Simulation summary

## Ba₂Sn₃PbO₆ in P1, No. 1
MACE-MPA-0 (machine-learned potential) results
bulk modulus: 28 GPa

## MgGa in Pm3̄m, No. 221
WC results
computed band gap: 0.00 eV

## Mg₂GeO₄ in Fd3̄m, No. 227, uniaxial strain ε = -3% along [001]
rigid-ion Morse (force field) results
average volume per atom: 10.3 Å³ per atom
measured: unstrained Mg2GeO4 (Fd-3m): volume 10.01 Å³/atom (diffraction)

## Lu₂PdAg in P4/mmm, No. 123, +1.5% [110] uniaxial strain, lateral dimensions fixed
DFT (PBEsol) results
remark: without LO-TO splitting
maximum zone-center phonon frequency (no LO-TO splitting): 126 cm^-1

## YSc4 in I4/mmm
MVS results
computed band gap: 0.00 eV

## IrRuCuAl in F4̄3m, No. 216
MACE-MPA-0 (machine-learned potential) results
lowest zone-center optical phonon frequency (negative if imaginary): 126.0 cm^-1

## Y3Ru2In in P4/mmm, +1% biaxial strain in the (110) plane
HSE06 hybrid DFT results
density of states N(E) averaged over approximately E_F ± 0.2 eV: 0.424 states/eV per atom
total energy per atom referenced to zero strain: 1.965 meV atom⁻¹
average in-plane stress (tensile positive): 1.338 GPa

## Al₆NP₄As in P3m1, No. 156
HSE06 hybrid DFT results
average volume per atom: 19.1 Å³ per atom

## Y2MnRe3Al4C2 in Fmmm, on the lattice of Y2MnFe3Al4C2
r2SCAN meta-GGA results
remark: without LO-TO splitting
maximum zone-center phonon frequency (no LO-TO splitting): 1073 cm^-1

## KNa2VSe4 in I-42m
r2SCAN-L results
formation enthalpy: -1.09 eV atom⁻¹

## MgBeZnSe₃ in P3m1, No. 156, under +1.2% shear between [11̄00] and [0001]
HISS results
computed E_g^dir: 3.666 eV

## Ru₂GeAl in P4/mmm, No. 123, cell parameters taken from Ru₂GeSn
HSE06 hybrid DFT results
density of states N(E) averaged over approximately E_F ± 0.2 eV: 0.225 states/eV per atom
avg. Fermi velocity v_F: 8.627 10⁵ m/s